- monoclinic HfVO4 [C2/m]: r2SCAN+U (remark: without scattering by spins) r2SCAN+U phonon thermal conductivity in the a direction at room temperature from Boltzmann transport theory 6.93 W/(m·K), b-axis lattice thermal conductivity κ_l at room temperature from Boltzmann transport theory at the r²SCAN+U level 9.78 W/(m·K), phonon thermal conductivity in the c direction at room temperature from the BTE with r2SCAN+U force constants 6.07 W/(m·K), largest principal value of the r2SCAN+U BTE lattice thermal conductivity tensor at room temperature 9.78 W/(m·K), average lattice thermal conductivity of the isotopically pure crystal at room temperature (BTE, r2SCAN+U) 7.49 W/(m·K)
- BaMnTeO6 [P312]: r2SCAN+U (remark: without scattering by spins) r2SCAN+U phonon thermal conductivity in the a direction at room temperature from Boltzmann transport theory 9.80 W/(m·K), b-axis lattice thermal conductivity κ_l at room temperature from Boltzmann transport theory at the r²SCAN+U level 9.80 W/(m·K), phonon thermal conductivity in the c direction at room temperature from the BTE with r2SCAN+U force constants 4.71 W/(m·K), largest principal value of the r2SCAN+U BTE lattice thermal conductivity tensor at room temperature 9.80 W/(m·K), average lattice thermal conductivity of the isotopically pure crystal at room temperature (BTE, r2SCAN+U) 8.19 W/(m·K)
- orthorhombic nickel(II) sulfate [Cmcm]: r2SCAN+U+rVV10 (remark: without scattering by spins) r2SCAN+U phonon thermal conductivity in the a direction at room temperature from Boltzmann transport theory 15.45 W/(m·K), b-axis lattice thermal conductivity κ_l at room temperature from Boltzmann transport theory at the r²SCAN+U level 10.81 W/(m·K), phonon thermal conductivity in the c direction at room temperature from the BTE with r2SCAN+U force constants 11.01 W/(m·K), average lattice thermal conductivity of the isotopically pure crystal at room temperature (BTE, r2SCAN+U) 12.64 W/(m·K), largest principal value of the r2SCAN+U BTE lattice thermal conductivity tensor at room temperature 15.45 W/(m·K)
- MnTiO3 [R3c]: r2SCAN+U (remark: without scattering by spins) r2SCAN+U phonon thermal conductivity in the a direction at room temperature from Boltzmann transport theory 7.61 W/(m·K), b-axis lattice thermal conductivity κ_l at room temperature from Boltzmann transport theory at the r²SCAN+U level 7.61 W/(m·K), phonon thermal conductivity in the c direction at room temperature from the BTE with r2SCAN+U force constants 7.41 W/(m·K), largest principal value of the r2SCAN+U BTE lattice thermal conductivity tensor at room temperature 7.61 W/(m·K), average lattice thermal conductivity of the isotopically pure crystal at room temperature (BTE, r2SCAN+U) 7.55 W/(m·K)
- rhombohedral CsNiAsO4 [R-3]: r2SCAN+U (remark: without scattering by spins) r2SCAN+U phonon thermal conductivity in the a direction at room temperature from Boltzmann transport theory 4.62 W/(m·K), b-axis lattice thermal conductivity κ_l at room temperature from Boltzmann transport theory at the r²SCAN+U level 4.62 W/(m·K), phonon thermal conductivity in the c direction at room temperature from the BTE with r2SCAN+U force constants 1.42 W/(m·K), largest principal value of the r2SCAN+U BTE lattice thermal conductivity tensor at room temperature 4.62 W/(m·K), average lattice thermal conductivity of the isotopically pure crystal at room temperature (BTE, r2SCAN+U) 3.57 W/(m·K)
- wolframite-type nickel(II) tungstate: r2SCAN+U (remark: without scattering by spins) r2SCAN+U phonon thermal conductivity in the a direction at room temperature from Boltzmann transport theory 8.42 W/(m·K), b-axis lattice thermal conductivity κ_l at room temperature from Boltzmann transport theory at the r²SCAN+U level 6.89 W/(m·K), phonon thermal conductivity in the c direction at room temperature from the BTE with r2SCAN+U force constants 12.35 W/(m·K), largest principal value of the r2SCAN+U BTE lattice thermal conductivity tensor at room temperature 12.35 W/(m·K), average lattice thermal conductivity of the isotopically pure crystal at room temperature (BTE, r2SCAN+U) 9.30 W/(m·K)
- monoclinic CaCoSi2O6 [C2/c]: r2SCAN+U (remark: without scattering by spins) r2SCAN+U phonon thermal conductivity in the a direction at room temperature from Boltzmann transport theory 6.13 W/(m·K), b-axis lattice thermal conductivity κ_l at room temperature from Boltzmann transport theory at the r²SCAN+U level 5.32 W/(m·K), phonon thermal conductivity in the c direction at room temperature from the BTE with r2SCAN+U force constants 9.25 W/(m·K), largest principal value of the r2SCAN+U BTE lattice thermal conductivity tensor at room temperature 9.44 W/(m·K), average lattice thermal conductivity of the isotopically pure crystal at room temperature (BTE, r2SCAN+U) 7.00 W/(m·K)
- tetragonal Mg30NbVO32 [P4/mmm]: r2SCAN+U (remark: without scattering by spins) r2SCAN+U phonon thermal conductivity in the a direction at room temperature from Boltzmann transport theory 22.00 W/(m·K), b-axis lattice thermal conductivity κ_l at room temperature from Boltzmann transport theory at the r²SCAN+U level 22.00 W/(m·K), phonon thermal conductivity in the c direction at room temperature from the BTE with r2SCAN+U force constants 22.04 W/(m·K), largest principal value of the r2SCAN+U BTE lattice thermal conductivity tensor at room temperature 22.04 W/(m·K), average lattice thermal conductivity of the isotopically pure crystal at room temperature (BTE, r2SCAN+U) 22.73 W/(m·K)
- Ba2MgCoV2F14 [C2/c]: r2SCAN+U (remark: without scattering by spins) r2SCAN+U phonon thermal conductivity in the a direction at room temperature from Boltzmann transport theory 0.79 W/(m·K), b-axis lattice thermal conductivity κ_l at room temperature from Boltzmann transport theory at the r²SCAN+U level 1.19 W/(m·K), phonon thermal conductivity in the c direction at room temperature from the BTE with r2SCAN+U force constants 1.24 W/(m·K), largest principal value of the r2SCAN+U BTE lattice thermal conductivity tensor at room temperature 1.25 W/(m·K), average lattice thermal conductivity of the isotopically pure crystal at room temperature (BTE, r2SCAN+U) 1.07 W/(m·K)
- tetragonal strontium copper tellurate [I4/m]: r2SCAN+U (remark: without scattering by spins) r2SCAN+U phonon thermal conductivity in the a direction at room temperature from Boltzmann transport theory 3.11 W/(m·K), b-axis lattice thermal conductivity κ_l at room temperature from Boltzmann transport theory at the r²SCAN+U level 3.11 W/(m·K), phonon thermal conductivity in the c direction at room temperature from the BTE with r2SCAN+U force constants 2.45 W/(m·K), largest principal value of the r2SCAN+U BTE lattice thermal conductivity tensor at room temperature 3.11 W/(m·K), average lattice thermal conductivity of the isotopically pure crystal at room temperature (BTE, r2SCAN+U) 2.90 W/(m·K)
- monoclinic CoFe3(PO4)4 [Pm]: r2SCAN+U (remark: without scattering by spins) r2SCAN+U phonon thermal conductivity in the a direction at room temperature from Boltzmann transport theory 6.88 W/(m·K), b-axis lattice thermal conductivity κ_l at room temperature from Boltzmann transport theory at the r²SCAN+U level 6.77 W/(m·K), phonon thermal conductivity in the c direction at room temperature from the BTE with r2SCAN+U force constants 6.86 W/(m·K), largest principal value of the r2SCAN+U BTE lattice thermal conductivity tensor at room temperature 6.92 W/(m·K), average lattice thermal conductivity of the isotopically pure crystal at room temperature (BTE, r2SCAN+U) 6.84 W/(m·K)
- delafossite cuprous ferrite: r2SCAN+U (remark: without scattering by spins) r2SCAN+U phonon thermal conductivity in the a direction at room temperature from Boltzmann transport theory 16.91 W/(m·K), b-axis lattice thermal conductivity κ_l at room temperature from Boltzmann transport theory at the r²SCAN+U level 16.91 W/(m·K), phonon thermal conductivity in the c direction at room temperature from the BTE with r2SCAN+U force constants 33.93 W/(m·K), largest principal value of the r2SCAN+U BTE lattice thermal conductivity tensor at room temperature 33.93 W/(m·K), average lattice thermal conductivity of the isotopically pure crystal at room temperature (BTE, r2SCAN+U) 22.96 W/(m·K); vs measured: thermal conductivity = 6 W/(m K) (304 K), thermal conductivity = 8.6 W/(m K) (301 K)